We ran SevenNet-0 (machine-learned potential) on CuTlF4 in R-3m and found that its volume is 13.6 Å³ per atom.

When ZnGePAs in R3m ((0001)-plane biaxial strain: +1%) is calculated with PBE, the volume is 22.6 Å³ per atom.

When ordered HgS0.5Te0.5 in P3m1 ((0001)-plane biaxial strain: +2%) is calculated with LDA, the volume is 29.7 Å³ per atom.

When SnSi4C5 in P3m1 (-3.6% biaxial strain in the (0001) plane) is calculated with PBE, the volume is 10.9 Å³ per atom.

We ran PBEsol on BaSrTi2O6 in I4mm and found that its volume is 12.2 Å³ per atom.

When SnWO5 in I4mm is calculated with PBEsol, the volume is 18.7 Å³ per atom.

We ran vdW-DF-cx on LiSbTe2 in R-3m and found that its volume is 27.7 Å³ per atom.

We ran PBEsol on ZrTaGe2 in Pmm2 (uniaxial strain ε = -2.4% along [010]) and found that its volume is 17.6 Å³ per atom.

We ran SevenNet-0 (machine-learned potential) on BaTiO3 in Amm2 (uniaxial strain ε = +2% along [010]) and found that its volume is 13.9 Å³ per atom. As measured, unstrained BaTiO3 (Amm2) has a volume of 12.85 Å³/atom (diffraction).

We ran r2SCAN+D3(BJ) on LiAgIn2Te4 in I-4 and found that its volume is 33.0 Å³ per atom.

We ran r2SCAN+D3(BJ) on cinnabar-type HgSe in P3221 and found that its volume is 26.4 Å³ per atom. In the lab, HgSe (F-43m) shows a volume of 28.07 Å³/atom (diffraction).

We ran PET-MAD-S 1.6 (machine-learned potential) on CuIn2PS2 in I-4m2 and found that its volume is 22.6 Å³ per atom.

We ran r2SCAN on InAgTi2O6 in I-42m and found that its volume is 11.1 Å³ per atom.

We ran PBE on HfSnS4 in Cmmm (under 1.5 GPa pressure) and found that its volume is 22.9 Å³ per atom.

When Na9Sn4 in Cmcm is calculated with r2SCAN, the volume is 28.0 Å³ per atom. Experimentally, it has a volume of 28.99 Å³/atom (diffraction).

We ran optB88-vdW on ordered Zr0.5Hf0.5N in P4/mmm and found that its volume is 12.0 Å³ per atom.

When CsScMo2O8 in P-3m1 is calculated with PBE, the volume is 21.0 Å³ per atom.

When ZnSiO3 in Imm2 (uniaxial strain ε = +2.4% along [100]) is calculated with SevenNet-l3i5+D3(BJ) (machine-learned potential), the volume is 9.0 Å³ per atom. In experiments on unstrained ZnSiO3 (C2/c), the volume is 11.05 Å³/atom (diffraction).

When TiNbMoSi6 in P2 ((001)-plane biaxial strain: -1.2%) is calculated with PET-OMAD-S (machine-learned potential), the volume is 13.5 Å³ per atom.

When TaMoCN in Pmm2 is calculated with PBE, the volume is 10.7 Å³ per atom.

When Ag in Im-3m is calculated with PBE, the volume is 18.0 Å³ per atom. Measurements on Ag (Fm-3m) find a volume of 17.05 Å³/atom (293 K, diffraction).

When cubic Cu2Te is calculated with PBE, the volume is 19.6 Å³ per atom.

When Sr3HfTi2O9 in P4/mmm is calculated with MACE-MPA-0 (machine-learned potential), the volume is 12.9 Å³ per atom.

We ran GFN1-xTB (tight binding) on SiC in P-6m2 and found that its volume is 9.8 Å³ per atom. In the lab, SiC (R3m) shows a volume of 10.33 Å³/atom (diffraction).

When Te2GeO6 in P21/c is calculated with PBEsol, the volume is 14.7 Å³ per atom. Experiment gives Te2GeO6 (P21/c) a volume of 14.81 Å³/atom (293 K, diffraction).

When InGaO3 in Cm (uniaxial strain ε = +2% along [010]) is calculated with PET-MAD-S 1.6 (machine-learned potential), the volume is 12.0 Å³ per atom. In the lab, unstrained InGaO3 (P63/mmc) shows a volume of 11.42 Å³/atom (diffraction).

We ran PBE+D3(BJ) on Mo2S3Se in C2/m and found that its volume is 17.9 Å³ per atom.

When BaAl2ZrO6 in R32 is calculated with PET-OMAD-S (machine-learned potential), the volume is 10.8 Å³ per atom.

When ordered PbZr0.5Ti0.5O3 in I4mm (uniaxial strain ε = -1% along [100]) is calculated with PBE, the volume is 14.2 Å³ per atom.

When Al in Fm-3m is calculated with PBEsol, the volume is 16.2 Å³ per atom. Measurements on it find a volume of 16.60 Å³/atom (diffraction).

When t-Te ((0001)-plane biaxial strain: +2%) is calculated with PBE+D3(BJ), the volume is 32.6 Å³ per atom. As measured, unstrained Te (P3121) has a volume of 34.00 Å³/atom (diffraction).

When PdMoS4 in Imma is calculated with PBEsol, the volume is 19.1 Å³ per atom.